First-principles data

Compound	Symmetry	Case	Functional	Remark	Result	expt.
Mo3IrPt2Si3	P3m1	-	PET-OMat-S (machine-learned potential)	without LO-TO splitting	highest phonon wavenumber at q = 0 (without LO–TO splitting) 344 cm^-1	-
PbCdSnH2	P3m1	-	r2SCAN	-	lowest ω_opt(Γ) (< 0 if imaginary) -28.24 cm^-1	-
Mo2Se3Te	P3m1	-1% biaxial strain in the (0001) plane	HSE06	-	calculated smallest direct gap 1.704 eV	Mo2Se3Te (alloy, P63/mmc): optical gap 1.42 eV (1 layer, photoluminescence peak)
PtNi5	P2/m	uniaxial [010] strain of +0.75%	PBE	-	magnetic moment 0.59 μ_B/atom	-
rhombohedral CsGeBr3	R3m	-	LDA	-	hole conductivity effective mass (directional harmonic mean) 0.031 m_e	-
hexagonal germanium dioxide	-	uniaxial [11-20] strain of +1.5%	PBE	-	a-axis length 5.095 Å; unit cell dimension c 5.751 Å; mass per unit volume 3.994 g/cm3; average distance from each atom to its closest neighbor 1.767 Å; shortest O nearest-neighbour distance 1.767 Å; longest O–X distance (X = first-shell neighbor) 1.772 Å	unstrained GeO2 (α-quartz type, P3121): a = 4.987, c = 5.652 Å (299 K), density 4.228 g/cm³ (298 K)
Rb2TlFeF6	Fm-3m	-	PBE+U	-	maximum site-projected spin moment 4.410 μ_B	-
Fe6PdNi	P4/mmm	-4.5% biaxial strain in the (001) plane, other dimensions held	r2SCAN	-	electronic DOS in a window of about ±0.2 eV centered on the Fermi energy 0.666 states/eV per atom; DOS spin polarization near EF -63.39 %; maximum site-projected spin moment 2.811 μ_B	-
SnCdSe2	-	2D slab	r²SCAN+D3(BJ)	-	CBM effective mass 0.32 m_e	-
ordered In0.5Ga0.5P0.5Sb0.5	R3m	uniaxial [11-20] strain of +1.5%	SevenNet-l3i5 (machine-learned potential)	-	strain energy 0.892 meV per atom; σ_uniaxial (tensile > 0) 0.672 GPa	-
Zr3SiO8	P4/mmm	same cell size and shape as Zr3TiO8	HSEsol	-	calculated smallest direct gap 1.764 eV	-
Al3TaO7	C2221	-	PBEsol	doubtful	hole conductivity effective mass (directional harmonic mean) 1.831 m_e	-